Calculated properties

At the r2SCAN+rVV10 level, AgNCO (Cmcm, #63) shows a lattice parameter b of 10.99 Å and a c-axis lattice parameter of 5.844 Å. Experiment gives it a = 3.88, b = 10.752, c = 5.804 Å (crystal structure redetermination, on the paper's own axes).
According to DFT (r2SCAN), Ag7HgAl4 (C2/m, #12) (long dopant–dopant distance) (remark: doubtful: the k-mesh, or the interpolation on it, may be too coarse) has a lattice parameter b of 11.69 Å.
According to DFT (r2SCAN), Hf4SiC2 (Cmcm, #63) (remark: doubtful: two programs disagree under PBEsol) has a lattice parameter b of 11.10 Å and a c-axis lattice parameter of 11.53 Å.
According to DFT (r2SCAN), Sr2IrRhO8 (C2, #5) (remark: doubtful) has a lattice parameter b of 13.15 Å and an average distance d_avg from Ir to the 6 nearest atoms of 1.912 Å.
At the DFT (r2SCAN) level, Ga-site Cd (Cd_Ga) in Sr3Ga2As4 (C2/m, #12) (1-in-6 replacement) shows a lattice parameter b of 4.185 Å, a c-axis lattice parameter of 9.897 Å and an average nearest-neighbor distance at the 4-coordinate dopant site of 2.734 Å.
According to r2SCAN+D3(BJ), OsOCl2 (Immm, #71) (remark: doubtful) has a lattice parameter b of 3.701 Å. In experiments on it, b = 3.701 Å (on the paper's own axes).
At the DFT (PBEsol) level, KI2 (C2/m, #12) (remark: doubtful) shows a lattice parameter b of 5.162 Å and an angle β between the conventional lattice vectors a and c of 110.4 degrees.
According to DFT (r2SCAN), MgPt2Al2 (Pmmn, #59) has a lattice parameter b of 4.289 Å, a density of 9.386 g/cm^3, an average distance from each atom to its closest neighbor of 2.576 Å and an average distance d_avg from Al to the 4 nearest atoms of 2.591 Å.
At the hybrid DFT (HSE06) level, F substituting for O (site 5 of 12) in RbHSeO4 (P1) (8.33% F) (remark: doubtful: two programs disagree under PBEsol) shows a lattice parameter b of 7.996 Å and an average nearest-neighbor distance at the doped site of 0.986 Å.
According to hybrid DFT (HSE06), N-site C (C_N) (site 6 of 8) in ZnN6 (C2, #5) (doped with 8.33% carbon) has a lattice parameter b of 5.826 Å, a c-axis lattice parameter of 7.327 Å, an average nearest-neighbor distance at the doped site of 1.188 Å and a relative change in volume per atom of 0.813 %.
According to HSE06+D3, MgMoF6 (C2/m) (remark: doubtful: two programs disagree under rVV10) has a lattice parameter b of 8.417 Å.
At the r2SCAN+D3(BJ) level, Si substituting for As (6-fold site) in As2SSe2 (C2/m) (1 in 12) shows a lattice parameter b of 3.694 Å, a c-axis lattice parameter of 9.358 Å, an average nearest-neighbor distance at the 6-coordinate dopant site of 2.424 Å and a relative change in volume per atom of -1.197 %.
According to DFT (r2SCAN), Bi-site Pb (Pb_Bi) in a sheet of SnBiSbTe4 (1-in-4 replacement) has a lattice parameter b of 7.609 Å, a thickness t measured between outermost atomic centres of 11.25 Å and an average nearest-neighbor distance at the 6-coordinate dopant site of 3.223 Å.
According to DFT (r2SCAN), FrNa2Bi (Pmmn) (remark: doubtful) has a lattice parameter b of 7.755 Å and a c-axis lattice parameter of 7.924 Å.
At the DFT (r2SCAN) level, Sn-site Bi (Bi_Sn) in AuIn3SnSb (Pmm2, #25) (1-in-4 replacement) shows a lattice parameter b of 4.634 Å, a c-axis lattice parameter of 7.822 Å, an average nearest-neighbor distance at the 8-coordinate dopant site of 3.243 Å and a relative change in volume per atom of 0.875 %.
According to DFT (r2SCAN), As substituting for Se (site 3 of 3) in Mg2CdSe3 (Cc) (16.7% As) (remark: doubtful) has a lattice parameter b of 12.58 Å, a c-axis lattice parameter of 7.525 Å and an average nearest-neighbor distance at the 4-coordinate dopant site of 2.611 Å.
According to r2SCAN+rVV10, Hg-site As (As_Hg) in montroydite (HgO) (1-in-16 replacement) (remark: doubtful) has a lattice parameter b of 5.277 Å.